Simulation summary

1. Na3AuAl4Si8O24 (P2): the study of doping limits (r2SCAN, against HSE06's band edges) n-type dopability limit below the conduction-band minimum (CBM) 5.20 eV
2. permingeatite (Cu3SbSe4): r2SCAN+rVV10 bulk modulus K 69 GPa
3. Pt33Te31 (R3m): r2SCAN+rVV10 cell volume per atom 22 Å³ per atom
4. Ta31Sb4Se5 (P4): r²SCAN density 14.28 g/cm³, energy above the lowest-energy combination of other phases 91 meV atom⁻¹, crystal binding energy relative to isolated atoms 6.93 eV atom⁻¹, DOS at the Fermi level 0.65 per eV per atom
5. Cd2InO2(BO3) (Pbam), (201) surface: r²SCAN ionization energy 6.0 eV
6. La3InN2(10-10) slab (P63/mmc): r²SCAN WF 2.6 eV
7. Ni(HF2)3 (P-1): r2SCAN+U bulk modulus K 11 GPa
8. Tl2Ba5F12 (R-3m): r2SCAN+rVV10 cell volume per atom 21 Å³ per atom
9. AgBO2 (P21/c): r²SCAN bulk modulus K 30 GPa
10. LiCu3 (Pmmn): r²SCAN formation energy from the elements 0.0 eV atom⁻¹
11. Pb3Ti2SnO12 (P-1), (010) surface: band alignment in G0W0 (on r2SCAN's bands) G0W0 ionization potential 8.37 eV, electron affinity χ of the lowest-energy surface from G_0W_0 5.96 eV
12. ordered CaTe0.5Se0.5 (R-3m): r2SCAN+rVV10 rigidity modulus 32 GPa, modulus of elasticity 78 GPa
13. Ta3Ga2C2 (P63/mmc): r²SCAN rigidity modulus 116 GPa, modulus of elasticity 292 GPa
14. Ga2GeTe (P-4m2): r2SCAN+rVV10 net magnetization 0.0 μ_B/atom
15. AcHO (P4/nmm): DD-r2SCANH with spin-orbit coupling calculated Eg 4.6 eV
16. Pt3Sc2Te3 (Imm2): r²SCAN formation energy from the elements -1.0 eV atom⁻¹
17. Y11Ta4TcO28 (P1): r²SCAN (remark: the magnetic order is undecided) largest local moment 2.27 Bohr magnetons, volume magnetization μ0M 0.08 T, FM stabilisation energy against the most favourable competing order -1 meV per magnetic atom
18. Hf4Nb4TlSi8Sb4Te4 (Cmmm): r²SCAN bulk modulus K 64 GPa
19. Mg2HfB3(0001) slab (P-3m1): r²SCAN WF 4.0 eV
20. HgAl2Te4 (I-42m): r²SCAN calculated Eg (direct) 1.69 eV
21. Cs4MgCd5Te2S6 (P21): HSE calculated Eg 3.0 eV
22. tetragonal TiSnO3: HSE calculated Eg 2.0 eV; vs lab value: TiSnO3 (R-3): band gap = 1.82 eV (powder, diffuse reflectance)
23. Rh2CuAuZn2Ge (I4mm): r²SCAN calculated Eg 0.0 eV
24. ScGe2 (Cmcm): r2SCAN+rVV10 density 5.79 g/cm³, energy above the lowest-energy combination of other phases 5 meV atom⁻¹, crystal binding energy relative to isolated atoms 4.72 eV atom⁻¹, DOS at the Fermi level 0.35 per eV per atom